## xenotime YPO4 (I41/amd), on the r2SCAN structure
G0W0 from HSE06 results
calculated band gap E_g: 9.71 eV
experiment: band gap = 8.1 eV

## Ti5Ge3 (P63/mcm)
revTPSS results
ΔE_f: -0.82 eV/atom
experiment: formation enthalpy = -558 kJ/mol (give or take 0.052, by the third law with an estimated entropy, at 298 K, by Knudsen effusion mass spectrometry)

## inverse spinel Fe2CuO4 (Imma, No. 74)
r2SCAN0 results
cell length a: 5.794 angstrom
unit cell dimension b: 5.743 angstrom
length of lattice vector c: 8.741 angstrom

## orthorhombic GaNdO3
DFT-HSE06 results
remark: 4f levels left out
calculated band gap E_g: 5.59 eV
experiment: band gap = 3.8 eV (single crystal)

## antifluorite Na2Se
revTPSS results
ΔE_f: -1.13 eV/atom
experiment: formation enthalpy = -341.4 kJ/mol (298 K)

## mullite-type Ga4Bi2O9
vdW-DF3-opt2 results
ΔE_f: -1.79 eV/atom

## LiAlSi2O6 (C2/c)
optB86b-vdW results
isotropic modulus of rigidity: 79.6 GPa
tensile modulus (isotropic): 201 GPa
effective isotropic Poisson ratio: 0.260
elastic stiffness coefficient c11: 216 GPa
elastic stiffness coefficient c12: 91.7 GPa
elastic stiffness coefficient c13: 101 GPa
experiment: shear modulus = 72 GPa (spodumene, single crystal, 298 K, isotropic aggregate value), Poisson's ratio = 0.26 (spodumene, isotropic Voigt-Reuss-Hill average from single-crystal elastic constants); LiAlSi2O6 (keatite type, P41212): Young's modulus = 118 GPa (ceramic)

## half-Heusler SnNiTi (F-43m, No. 216)
DFT-HSE06 results
cell length a: 5.884 angstrom
experiment: a = 5.93 Å (half-Heusler, powder)

## LiSrAlF6 (P-31c)
r2SCAN+D3 results
K_0: 68 GPa

## cubic TiBaO3
BEEF-vdW, with its ensemble's spread results
ΔE_f: -3.14 eV/atom
experiment: TiBaO3 (P4mm): formation enthalpy = -1653 kJ/mol (298 K)

## AlCaSiN3 (Cc, No. 9)
DFT-PBE results
cell length a: 9.915 angstrom
unit cell dimension b: 5.690 angstrom
length of lattice vector c: 5.071 angstrom
unit cell parameter beta: 90.10 degrees

## kesterite-type ZnCu2GeSe4
revTPSS results
cell length a: 5.601 angstrom
length of lattice vector c: 11.113 angstrom
experiment: a = 5.61 Å (X-ray diffraction)

## zinc-blende HgSe (F-43m, No. 216)
r2SCAN0 results
Debye temp.: 155 K
experiment: Debye temperature = 152 K (zinc blende, from elastic constants)

## WOF4 (P-1, No. 2)
PET-MAD (a learned potential that was trained on r2SCAN), at its own relaxed structure and not DFT's results
ΔE_f: -2.77 eV/atom
experiment: WOF4 (C2/m): formation enthalpy = -2.43 eV/atom (298 K)

## NbRh3 (Pm-3m)
optB88-vdW results
elastic stiffness coefficient c33: 401 GPa
elastic stiffness coefficient c44: 176 GPa
elastic stiffness coefficient c66: 176 GPa

## tetragonal BaC2 (I4/mmm)
r2SCANh results
calculated minimum direct band gap: 3.38 eV

## rock-salt SrO (Fm-3m, No. 225)
revPBE+D3 results
ΔE_f: -2.82 eV/atom
experiment: formation enthalpy = -592 kJ/mol, or -3.068 eV/atom (298 K, Kubaschewski thermochemical tables)

## FeCr2O4 (Fd-3m)
DFT-HSE06 results
K_0: 196 GPa
experiment: bulk modulus = 203.7 GPa (298 K, adiabatic)

## thio-LISICON Li4GeS4
PBE+D3 results
cell length a: 13.858 angstrom
unit cell dimension b: 7.610 angstrom
length of lattice vector c: 6.050 angstrom
experiment: a = 14.034, b = 7.755, c = 6.15 Å (diffraction, on the paper's own axes)

## chalcopyrite SnCdAs2
r2SCAN+D4 results
K_0: 57 GPa

## In4Se3 (Pnnm)
DFT-HSE06 results
calculated band gap E_g: 0.82 eV
experiment: band gap = 0.62 eV (optical measurement)

## InP
HSEsol results
remark: without LO-TO splitting
highest optical phonon frequency at Γ: 308 cm-1
experiment: highest zone-centre phonon = 306.9 cm⁻¹ (zinc blende (B3), confocal micro-Raman)

## alpha-Ti3SiC2
B3LYP results
atomic volume: 12.2 A^3/atom
experiment: volume = 11.96 Å³/atom (diffraction)

## Zn2P2S6 (C2/m, No. 12)
PBE+D3 results
ΔE_f: -0.45 eV/atom